First-principles data

hexagonal LuNaO₂ [P6₃/mmc, no. 194], +2% [11̄00] uniaxial strain, lateral dimensions fixed | HSE06+BSE | real part of the complex refractive index at 589 nm with excitonic effects 1.997
4H-carborundum [P6₃mc, no. 186], under biaxial strain of +1.5% in the (101̄0) plane | HSE06+BSE | real part of the complex refractive index at 589 nm with excitonic effects 2.714 [lab value: unstrained SiC (4H, P63mc): refractive index = 2.64 (at 600 nm)]
SrCa5O6 [C2/m], -1.5% biaxial strain in the (001) plane, other dimensions held | G0W0+BSE | real part of the complex refractive index at 589 nm with excitonic effects 1.940
SrMg2O3 [Immm] | G0W0+BSE | real part of the complex refractive index at 589 nm with excitonic effects 1.910
orthorhombic MgO₂Zn [Pmn2₁, no. 31], under biaxial strain of +0.8% in the (001) plane | HSE06+BSE | real part of the complex refractive index at 589 nm with excitonic effects 1.927
normal spinel magnesium aluminium oxide, -4.5% uniaxial deformation along [111] | HSE06+BSE | real part of the complex refractive index at 589 nm with excitonic effects 1.770 [lab value: unstrained MgAl2O4 (cubic spinel, Fd-3m): refractive index = 1.72 (ceramic)]
orthorhombic Al₃N₄Sc [Amm2, no. 38], under biaxial strain of +1% in the (010) plane | G0W0+BSE | real part of the complex refractive index at 589 nm with excitonic effects 2.337
monoclinic Ge₂InO₇Sc [C2, no. 5], in the unit cell of YScGe₂O₇ | HSE06+BSE | real part of the complex refractive index at 589 nm with excitonic effects 2.047
orthorhombic disilicon dinitride oxide [Cmc2₁, no. 36] | HSE06+BSE | real part of the complex refractive index at 589 nm with excitonic effects 1.919 [lab value: refractive index = 1.74 (sinoite, at 589 nm, least principal value)]
AgBS2 [I-42d] | HSE06+BSE | real part of the complex refractive index at 589 nm with excitonic effects 2.818
tetragonal Cs₂Li₂SeTe [P4mm, no. 99] | HSE06+BSE | real part of the complex refractive index at 589 nm with excitonic effects 2.426
monoclinic HfO₈Si₂Sn [C2/m, no. 12] | HSE06+BSE | real part of the complex refractive index at 589 nm with excitonic effects 1.984
hexagonal Al₂GaN₃ [P6₃mc, no. 186], at p = 16 GPa | HSE06+BSE | real part of the complex refractive index at 589 nm with excitonic effects 2.217 [lab value: Al2GaN3 (alloy, P63mc): refractive index = 2.176 (film, in the basal plane, prism coupling at 632.8 nm)]
thortveitite-type lutetium disilicate | HSE06+BSE | real part of the complex refractive index at 589 nm with excitonic effects 1.825 [lab value: Lu2Si2O7 (C2/m): refractive index = 1.74 (Ce-doped)]
triclinic Hf₂O₅SZn₂ [P1, no. 1] | HSE06+BSE | real part of the complex refractive index at 589 nm with excitonic effects 2.315
monoclinic Li₃NaS₄Sr₂ [Cm, no. 8], in the unit cell of NaLi₃Sr₂Se₄ | HSE06+BSE | real part of the complex refractive index at 589 nm with excitonic effects 2.280
cubic Al₃BN₄ [P4̄3m, no. 215], at p = 4.5 GPa | HSE06+BSE | real part of the complex refractive index at 589 nm with excitonic effects 2.213
orthorhombic C₄Ge₃Sn [Amm2, no. 38] | HSE06+BSE | real part of the complex refractive index at 589 nm with excitonic effects 2.912
tetragonal CaCl₂I₂Rb₂ [I4/mmm, no. 139], under biaxial strain of +1% in the (001) plane | HSE06+BSE | real part of the complex refractive index at 589 nm with excitonic effects 1.917
tetragonal Al₂InN₃ [I4̄m2, no. 119], -3% uniaxial deformation along [110] | HSE06+BSE | real part of the complex refractive index at 589 nm with excitonic effects 2.479
tetragonal AlGa₃N₄ [I4̄2m, no. 121] | HSE06+BSE | real part of the complex refractive index at 589 nm with excitonic effects 2.353
orthorhombic BrCaCsI₃K [Imm2, no. 44] | HSE06+BSE | real part of the complex refractive index at 589 nm with excitonic effects 1.982
zinc-blende beryllium monosulfide, under biaxial strain of -1.5% in the (111) plane | G0W0+BSE | real part of the complex refractive index at 589 nm with excitonic effects 2.426
rhombohedral magnesium telluride [R3m, no. 160], under biaxial strain of +1% in the (0001) plane | HSE06+BSE | real part of the complex refractive index at 589 nm with excitonic effects 2.739